Computed values

1. CsAu (caesium auride) [Pm-3m]: PET-OMat-S+D3(BJ) (machine-learned potential) volume 38 Å³/atom; vs expt.: volume 38.71 Å³/atom (diffraction)
2. CuRh₈ [I4/mmm]: PBEsol density 12.26 g/cm³, mean distance to the nearest neighbour 2.650 Å, lattice constant a 7.984 Å, lattice constant c 3.769 Å, mean distance from the Rh site to its 12 nearest neighbours 2.662 Å
3. Co₂Ti₅ [C2/c], uniaxially strained by +1% along [010]: r2SCAN (remark: doubtful: the average over energy may be far from the value at the Fermi level itself, and can even change the other way) density of states within about 0.4 eV of the Fermi level 0.882 states/eV per atom
4. CdMgRb₂F₆ [Fm-3m], (001) plane strained biaxially by +2%: PBEsol+D3 (remark: doubtful) hole mass (harmonic mean over directions) 3.247 m_e
5. SnCo₂Mg [P4/mmm]: LDA density of states within about 0.2 eV of the Fermi level 0.523 states/eV per atom, mean Fermi velocity 2.369 10⁵ m/s, shear modulus (Hill average) 80.43 GPa, Young's modulus (Hill average) 205.3 GPa, elastic constant C11 270.7 GPa, elastic constant C12 65.65 GPa
6. Cu₄CaBaO₆ [P2₁/m]: r2SCAN0 calculated band gap 1.5 eV
7. Ti₅S₂Se₄Te₄ [P3m1]: rev-vdW-DF2 volume 23 Å³/atom
8. AlGaS2 [Cm]: HSE06+D3 (remark: doubtful) mean electron effective mass 0.50 m_e